Within GGA-PBE, selenium-site arsenic (AsSe) in AlCuSSe (#8) (biaxially strained by -2.25% in the ordered crystal's own (112̄0) plane, 1 out of 9) is found to have an a of 6.573 Å, a lattice parameter b of 3.928 Å, a cell parameter along the c axis of 6.650 Å, an average nearest-neighbor distance at the 4-coordinate dopant site of 2.425 Å and a ΔV/V (per-atom volumes) of -0.218 %.
Within r²SCAN, neutral interstitial hydrogen (Hᵢ) in zincblende AlP (#216) (phosphorus-rich, 54 atoms/cell) (remark: doubtful) is found to have a formation energy E_f of 2.11 eV.
Within GGA-PBEsol, ZnCdHg2S4 (P-42m) is found to have a harmonic mean of the directional hole effective masses of 0.178 m0, a G_VRH of 15.74 GPa, a Hill Young's modulus E_H of 43.71 GPa, a largest normal-mode wavenumber at the simulation cell's Brillouin-zone center of 299.3 cm⁻¹, an enthalpy of mixing ΔH_mix from the P4̄3m end members CdHg₃S₄ and Zn₃CdS₄ of 4.852 meV/atom and a Poisson's ratio (Voigt–Reuss–Hill average) of 0.388.
The (100) surface of Cs2LiVS4 (Fddd) (7.3 Å film) was studied in GGA-PBEsol, where its average nearest-neighbor distance equals 2.466 Å, its distance between the top and bottom atomic planes of the slab equals 6.649 Å and its separation of the closest pair of atoms equals 2.081 Å.
The (100) surface of LiFeP (P4/nmm) (9.2 Å film) was studied in GGA-PBE (remark: doubtful), where its mean density of states in a window of roughly ±0.2 eV centred on E_F equals 0.667 states/eV per atom.
Within PET-OMat-S (machine-learned potential), Si₄C (#160) is found to have a formation energy of 0.25 eV per atom.
Within r²SCAN, the (111) facet of cubic BaCl₂ (12.8 Å thick film) is found to have an electron affinity χ of 1.34 eV.
monoclinic CoGe (C2/m) was studied in GGA-PBEsol, where its mean density of states in a window of roughly ±0.2 eV centred on E_F equals 0.528 states/eV per atom.
A neutral silicon-site vacancy (VSi) in NiMoSi (#216) (cell size N_atoms = 24) was studied in GGA-PBEsol, where its mean outward displacement of first-shell atoms from the defect site equals 0.115 Å and its largest host-atom relaxation distance equals 0.128 Å.
The (101) surface of NiRu (P4/mmm) (17.0 Å film) was studied in GGA-PBE, where its specific surface energy equals 2.00 J/m².
The (001) facet of NaCl (8.4 Å thick film) was studied in GGA-PBE, where its calculated lowest direct band-gap energy E_dir equals 5.077 eV. When bulk NaCl (rock-salt, Fm-3m) is measured, the band gap is 8.5 eV (approximate).
Nb₂Zr₄CN₅ (#156) (dopants far apart) was studied in GGA-PBEsol (remark: doubtful), where its pair binding energy (negative = bound) equals -0.480 eV.
Ni₂RuCo₂Si₁₀ (#44) was studied in MACE-MPA-0 (machine-learned potential), where its Debye temperature (elastic) equals 426.1 K.
Within GGA-PBEsol, the (112̄0) facet of MoZrN₂ (#187) (4.4 Å thick film) is found to have a mean density of states in a window of roughly ±0.2 eV centred on E_F of 0.766 states/eV per atom.
SnPbZrTiO6 (R3m) was studied in revPBE+U, where its harmonic mean of the directional hole effective masses equals 0.892 m0, its G_VRH equals 27.53 GPa, its Hill Young's modulus E_H equals 75.59 GPa, its elastic tensor component C11 equals 202.1 GPa, its elastic tensor component C12 equals 87.43 GPa and its elastic tensor component C13 equals 44.37 GPa.
Pb2SeTe (R-3m) was studied in GGA-PBEsol, where its volume per atom equals 30.6 Å^3/atom.
Within r²SCAN, Al substituting for Ta in W2CTa (R-3m) (1 in 7) is found to have a substitution energy E_sub of -0.51 eV.
N substituting for O in LaOH (P4/nmm) (1 in 8) was studied in r²SCAN, where its maximum local spin moment equals 0.520 Bohr magnetons.
A neutral oxygen-site vacancy (VO) in hexagonal delafossite ScCuO₂ (32-site supercell, all Δμ = 0 relative to the elemental phases) was studied in LDA (remark: doubtful: it includes the strain energy of another functional's geometry), where its formation energy E_f equals 6.10 eV.
Within PET-OMAD-S (machine-learned potential), the (101̄0) facet of AlN (10.8 Å thick film) is found to have a specific surface energy of 2.25 J/m².
Within GGA-PBEsol, Na₄Sb₄Se₇S (#160) is found to have a formation energy of -0.64 eV per atom.
Within GFN1-xTB (tight binding), ZrTi3N4 (C2/m) is found to have a volume per atom of 9.5 Å^3/atom.
Ni3Sn4 (C2/m) was studied in GGA-PBEsol, where its a equals 12.11 Å, its lattice parameter b equals 4.037 Å, its cell parameter along the c axis equals 5.185 Å, its theoretical density equals 8.838 g/cm3, its average nearest-neighbor distance equals 2.571 Å and its lattice parameter β (conventional cell) equals 105.3 degrees. Measurements on Ni3Sn4 (C2/m) find a = 12.214, b = 4.06, c = 5.219 Å (diffraction, on the paper's own axes) and a density of 8.65 g/cm³ (298 K).
Bromine-site iodine (IBr) in a sheet of AuBr (substitution level 1/18) was studied in GGA-PBEsol, where its substitution energy E_sub equals 0.03 eV.
Within r2SCAN+rVV10, the (100) facet of AlKF₄ (#119) (18.3 Å thick film) is found to have an electron affinity χ of 2.06 eV.
The (110) facet of TiN (7.5 Å thick film) was studied in GGA-PBE, where its average nearest-neighbor distance equals 2.029 Å, its distance between the top and bottom atomic planes of the slab equals 5.936 Å and its separation of the closest pair of atoms equals 1.984 Å.
Within r²SCAN, a neutral H interstitial in stannite Cu2CdSnS4 (I-42m) (32-atom cell) is found to have a largest host-atom relaxation distance of 0.652 Å.
Aluminum-site silicon (SiAl) in AlGaNP (#160) (substitution level 1/7) was studied in GGA-PBEsol, where its mean density of states in a window of roughly ±0.4 eV centred on E_F equals 0.198 states/eV per atom.
ZnMgO₂ (#141) was studied in GGA-PBEsol, where its volume per atom equals 9.5 Å^3/atom.
Within GGA-PBEsol, the (110) facet of Co₂Rh₂Ru (#139) (5.6 Å thick film) is found to have a specific surface energy of 2.95 J/m².
Within GGA-PBEsol, the (0001) facet of corundum V₂O₃ (#167) (9.5 Å thick film) (remark: doubtful) is found to have a maximum local spin moment of 1.161 Bohr magnetons.
Ga2TeSe (P-6m2) was studied in MACE-MPA-0+D3(BJ) (machine-learned potential), where its formation energy equals -0.45 eV per atom.